* Na2GeTeO6 in R3, No. 146: r²SCAN volume 12.0 Å^3/atom [experiment: Na2GeTeO6 (P-31c): volume = 11.96 Å³/atom (diffraction)]
* LaAuGe in P6_3mc, No. 186: r²SCAN+rVV10 volume 23.6 Å^3/atom [experiment: volume = 23.45 Å³/atom (diffraction)]
* RuZn16Sn15Sb16As16 in P1: r²SCAN+rVV10 volume 27.6 Å^3/atom
* LaMg4Al2 in P42/mnm: r²SCAN volume 23.6 Å^3/atom
* Si2Te in Cmcm: r²SCAN+rVV10 volume 25.9 Å^3/atom
* Rb6Si10O23 in Amm2, No. 38: r²SCAN+rVV10 volume 15.4 Å^3/atom [experiment: volume = 15.73 Å³/atom (diffraction)]
* Tl2Hg3Te4 in C2/c, No. 15: r²SCAN+rVV10 volume 32.4 Å^3/atom [experiment: volume = 31.42 Å³/atom (293 K, diffraction)]
* Zr2CBi in P6_3/mmc, No. 194, no spin: r²SCAN volume 18.8 Å^3/atom
* 2H-LiNbS2 in P6_3/mmc, No. 194: r²SCANh volume 15.7 Å^3/atom [experiment: volume = 15.49 Å³/atom (diffraction)]
* Ni6ZnGa8 in Pm-3m, No. 221: r²SCAN volume 12.8 Å^3/atom
* Sr3Au11 in Immm: r²SCAN+rVV10 volume 21.9 Å^3/atom
* CaSiTeO6 in P312, No. 149: r²SCAN volume 11.8 Å^3/atom
* Y2FeCo2 in Immm: r²SCAN volume 18.1 Å^3/atom
* NiAs-type IrSb: r²SCAN volume 19.5 Å^3/atom
* Pt3S4 in R-3m, No. 166: r²SCAN+rVV10 volume 17.8 Å^3/atom
* LaCo4B in P6/mmm, No. 191: r²SCAN volume 13.0 Å^3/atom
* Ag2HgSI2 in Cmc2_1, No. 36: r²SCAN+rVV10 volume 30.6 Å^3/atom [experiment: volume = 30.60 Å³/atom (diffraction)]
* Ti4O in Pmmm, No. 47: r²SCAN volume 14.1 Å^3/atom
* Fe13Ti7O30 in P1, No. 1: r²SCAN+U volume 10.5 Å^3/atom
* Lu3Fe7Co2 in R-3m, No. 166: r²SCAN volume 14.9 Å^3/atom
* ZrTaTc2 in Fm-3m, No. 225: r²SCAN volume 16.7 Å^3/atom
* Hg3GeO4 in P1, No. 1: r²SCAN volume 18.4 Å^3/atom
* C40 NbSi2 in P6222: r²SCAN+rVV10 volume 14.5 Å^3/atom [experiment: volume = 14.60 Å³/atom (diffraction)]
* Ni3Sn in P63/mmc: GGA-PBEsol volume 12.4 Å^3/atom [experiment: volume = 12.89 Å³/atom (diffraction)]